DFT results

Sn3GeSi2N8 (Pm), +1.5% biaxial strain in the (100) plane, other dimensions held
functional: revPBE+D3(BJ)
electron effective mass m*: 0.22 m₀

Mg4 O8 Si1 Sn1 (F-43m)
functional: SevenNet-0 (machine-learned potential)
bulk modulus K: 144 GPa

N2 O3 Zr3 (Cmc2$_1$), (001) in-plane biaxial strain of -2.25%
functional: PET-OMAD-S+D3(BJ) (machine-learned potential)
mean atomic volume: 13.5 Å³/atom

Pt3Fe (Cmmm), +3% biaxial strain in the (001) plane
functional: PBEsol
mean atomic volume: 14.9 Å³/atom
measured: unstrained Pt3Fe (Pm-3m): volume 14.42 Å³/atom (diffraction)

InPS4 (I-4)
functional: PBEsol
lowest zone-centre optic mode frequency (negative when imaginary): 79.77 cm⁻¹
orientationally averaged electronic relative permittivity ε$_r$,∞: 5.995
n$_∞$ (orientational average): 2.448
optical anisotropy Δn (n$_e$ − n$_o$): 0.072
measured: refractive index 2.4253 (at 508.6 nm, in the basal plane)

O10 P1 Sb2 Ta1 (Amm2)
functional: PBEsol
electron effective mass m*: 0.48 m₀

Al1 In1 O6 Zn3 (R3m), (0001) in-plane biaxial strain of -1%
functional: PET-OMAD-S (machine-learned potential)
E(ε) − E(0): 1.927 meV/atom
average in-plane stress (tensile positive): -2.730 GPa

B1 N2 Sc1 (C2/m), (001) in-plane biaxial strain of +1.2%
functional: PBE
maximum distance from N to its first-shell neighbors: 1.579 angstrom
strain component in the direction normal to (001): -1.217 %